First-principles data

ScGe2BiSe5 in P3m1, (0001) plane strained biaxially by -1%; rev-vdW-DF2; volume 24.9 Å³/atom
Ga3AlN4 in P-43m, (110)-plane biaxial strain: +3%, cell clamped out of plane; GFN1-xTB (tight binding); energy relative to the unstrained cell 15.56 meV/atom; mean in-plane stress, positive in tension 6.083 GPa
TaNbO5 in I4mm; PW91; volume 19.1 Å³/atom
elemental selenium (Se) in P3121, -2% uniaxial strain parallel to [11-20]; DFT (LDA); energy relative to the unstrained cell 1.145 meV/atom; uniaxial stress, positive in tension -0.759 GPa
LuAl3C3 in P63/mmc; PW91 (remark: doubtful: the gap is so narrow that the bands may be crossed or inverted); calculated band gap 0.05 eV
4H-zinc(II) sulfide in P63mc, (0001) plane strained biaxially by -0.75%; PET-MAD-S 1.6 (machine-learned potential); energy relative to the unstrained cell 1.060 meV/atom; mean in-plane stress, positive in tension -1.167 GPa
Ta3WC4 in C2/m, (001) plane strained biaxially by +3%; DFT (PBE); volume 11.5 Å³/atom
Heusler Ni2MnSb; PET-OMat-S (machine-learned potential); volume 13.8 Å³/atom [measured: volume 13.50 Å³/atom (diffraction)]